First-principles data

compound	space group	system	measured	functional	remark	result
BeMgSn₂P₄	I-42m	-	-	PET-OMat-S+D3(BJ) (machine-learned potential)	-	atomic volume 21.8 Å3/atom
BaCu2S2	P-3m1	-	BaCu2S2 (Pnma): volume 19.51 Å³/atom (diffraction)	r2SCAN	-	atomic volume 20.1 Å3/atom
Mg₅ZnTe₆	P-31m	-2% strain applied along the [0001] axis	-	HISS+SOC	-	atomic volume 25.4 Å3/atom
beryllium selenide (BeSe)	P4₂/mnm	under uniaxial strain of +2% in the [001] direction, other dimensions fixed	-	r2SCAN	-	lowest ω_opt(Γ) (< 0 if imaginary) 44.00 1/cm
Po₃TeCl₄	Cm	-	-	HSE06+D3(BJ)	-	electron band mass 0.26 m_0
Ag2ZnSiO4	Pc	-	-	r2SCAN	without LO-TO splitting	highest-frequency Γ mode without LO–TO splitting 930 1/cm
Au₂SbAsS₄	P1	(010) plane strained biaxially by -3%, remaining dimensions unchanged	-	HSEsol	-	calculated E_gap 1.55 eV
BiSbSeTe₂	C2/m	-	-	HSE06+D3(BJ)	-	calculated E_gap 0.23 eV
LiYSTe	P3m1	-	-	HISS	-	bulk modulus K 43 GPa
BaAl₂C₂	P-3m1	-	-	r2SCAN	-	density of states N(E) averaged over approximately EF ± 0.2 eV 0.173 states/eV per atom
BaIn₂SnO₆	R3	-	-	HISS	-	calculated E_gap 3.56 eV
PtNO₂F₆	Cmmm	-	-	optPBE-vdW	-	density of states N(E) averaged over approximately EF ± 0.2 eV 0.716 states/eV per atom; spin polarisation of the electronic states near the Fermi level -74.69 %; maximum local spin moment 0.456 μ_B